DFT results

1. ordered GeTe0.5Se0.5S (C2): DFT-HSE06 calculated least direct gap 2.05 eV
2. Zn5LiSiP9 (Pnma): DFT-r2SCAN density 3.63 g/cm³, energy above competing phases 93 meV/atom, cohesive energy 3.07 eV/atom
3. NC–Si–O–Si–CN dimers at −1% strain: VASP (PBE, half hole) N 1s shift -1.17 eV, Si 2p shift of the left atom 1.32 eV, Si 2p shift of the right atom 1.32 eV
4. CdSb2O6 (P-31m): an optimally tuned hybrid with spin-orbit coupling calculated band gap 4.31 eV; vs expt.: optical gap = 3.48 eV (at an unstated temperature, from a diffuse-reflectance Tauc plot, on a powder)
5. SnF4 (Fdd2): r2SCAN+rVV10 density 5.06 g/cm³, cohesive energy 4.03 eV/atom; vs expt.: SnF4 (I4/mmm): cohesive energy = 3.69 eV per atom (heats of formation); SnF4 (tetragonal, I4/mmm): density = 4.78 g/cm³ (298 K)
6. Pb2Rh2Nb3 (001) surface (I4/mmm): r2SCAN+rVV10 work function 4.55 eV
7. ThCl4 (I41/a): DFT-r2SCAN density 4.54 g/cm³, energy above competing phases -431 meV/atom, cohesive energy 4.75 eV/atom; vs expt.: density = 4.64 g/cm³ (tetragonal); ThCl4 (I41/amd): cohesive energy = 4.75 eV per atom (heats of formation)
8. Cd2SrBr6 (C2/m): DFT-r2SCAN mean electron mass 0.38 m_e
9. HfNF (Pmmn): DFT-r2SCAN volume 13.3 Å³/atom
10. TlTh2C2Te2 (C2/m): r2SCAN+rVV10 density 8.56 g/cm³, energy above competing phases 41 meV/atom, cohesive energy 5.89 eV/atom, states at Fermi level 0.23 per eV per atom
11. BaY2NiO5 (P4/mbm): DFT-r2SCAN density 6.38 g/cm³, energy above competing phases 1 meV/atom, cohesive energy 6.30 eV/atom
12. PdCa3Si (C2/m): DFT-r2SCAN volume 27.1 Å³/atom